Simulation summary

Calculations on monoclinic Au₂Ag₈InSb (C2/m, No. 12) (under an applied pressure of 2.5 GPa) with r2SCAN yield a cell volume per atom of 17.9 A^3/atom. With PBEsol, we obtain for triclinic SrCaSb₄ (P1̄, No. 2) a cell volume per atom of 28.9 A^3/atom. In experiments on unstrained SiO2 (C2221), the volume is 15.08 Å³/atom (diffraction). Calculations on orthorhombic tridymite (SiO₂) (C222₁, No. 20) (uniaxial strain ε = -2% along [001]) with non-SCC DFTB (tight binding) yield a cell volume per atom of 13.6 A^3/atom. With HSE06, we obtain for rhombohedral SrSb₂HfO₆ (R3, No. 146) a cell volume per atom of 18.4 A^3/atom. With r2SCAN, we obtain for trigonal Sc₃MnPb₂ (P3̄m1, No. 164) a cell volume per atom of 22.4 A^3/atom. With PBEsol, we obtain for Zn2SnTe3Se (Cm) a cell volume per atom of 29.4 A^3/atom. Calculations on monoclinic Ba₂BiTaO₆ (C2/m, No. 12) (uniaxial strain ε = +1% along [001]) with BEEF-vdW yield a cell volume per atom of 16.3 A^3/atom. Calculations on tetragonal CsP₃ (I4/mcm, No. 140) with PBEsol yield a cell volume per atom of 35.4 A^3/atom. As measured, Zn (P63/mmc) has a volume of 15.21 Å³/atom (diffraction). Calculations on hcp Zn (unrelaxed symmetry: Cmcm) with PBEsol yield a cell volume per atom of 14.1 A^3/atom. With PBEsol, we obtain for Ti4NbC4 (I4/m) a cell volume per atom of 11.2 A^3/atom. Calculations on hexagonal SrRhZn (P6̄m2, No. 187) with AM05 yield a cell volume per atom of 22.5 A^3/atom. With r2SCAN, we obtain for L12 Ni₃Ge (uniaxial strain ε = +1.6% along [111]) a cell volume per atom of 11.1 A^3/atom. Calculations on La2In2O2Se3S (Pmc21) with r2SCAN yield a cell volume per atom of 21.5 A^3/atom. With AM05, we obtain for orthorhombic CsRbS₂ (Imm2, No. 44) a cell volume per atom of 39.0 A^3/atom. With rVV10, we obtain for monoclinic Hf₂ZrS₄Se₂ (Cm, No. 8) a cell volume per atom of 23.9 A^3/atom. Calculations on In2Ga5Sb7 (R3m) with r2SCAN0+SOC yield a cell volume per atom of 29.9 A^3/atom.